At the r²SCAN+rVV10 level, HgLi2Cl4 (Fd-3m, No. 227) shows a density of 3.94 g/cm³, an energy above competing phases of 24 meV/atom and a cohesive energy of 2.87 eV/atom.

According to r²SCAN+rVV10, CdSiTe3 (R-3) has a net magnetic moment of 0.00 μB per atom.

At the DFT-r2SCAN level, Rh2PdCsTe6 (P-31m, No. 162) shows a formation energy of -0.54 eV per atom.

In experiments on ZrTe (Pnma), the volume is 24.20 Å³/atom (293 K, diffraction). According to DFT-r2SCAN, MnP-type zirconium monotelluride has a volume of 24.8 Å³ per atom.

According to DFT-HSE06, TiAlTlGeO6 (C2, No. 5) has a calculated band gap of 5.49 eV.

At the DFT-r2SCAN level, Ti3Sc2N3 (P63/mmc, No. 194) shows a volume of 12.6 Å³ per atom.

At the DFT-r2SCAN level, Mg6Sc4La6Ca3BaGe10H6 (P4mm, No. 99) shows an elongation of the equilibrium shape of 1, a flatness of the equilibrium shape of 3.06, a share of the equilibrium shape on its main form of face of 62 %, a mean surface energy of the equilibrium shape of 0.62 J/m², a formation energy of a 5 nm particle of -0.622 eV per atom and a sphericity of the equilibrium shape of 0.73.

At the DFT-r2SCAN level, MgCs2F4 (I4/mmm, No. 139) shows a net magnetic moment of 0.00 μB per atom.

At the HSE06, as a correction to r²SCAN+rVV10 level, a (010) slab of ZnYCsTe3 (Cmcm, No. 63) shows an ionisation energy by HSE06 of 2.91 eV and an electron affinity by HSE06 at the most stable face of 0.93 eV.

According to r²SCAN+rVV10, anti-Ruddlesden–Popper Bi2Ca4O has a formation energy of -1.76 eV per atom.

According to DFT-r2SCAN, Sn5Pt3 (I4/m, No. 87) has a formation energy of -0.31 eV per atom.

According to DFT-r2SCAN, AlZr2Sc (I4/mmm, No. 139) has a density of 4.99 g/cm³, an energy above competing phases of 44 meV/atom, a cohesive energy of 5.01 eV/atom and a states at Fermi level of 0.84 per eV per atom.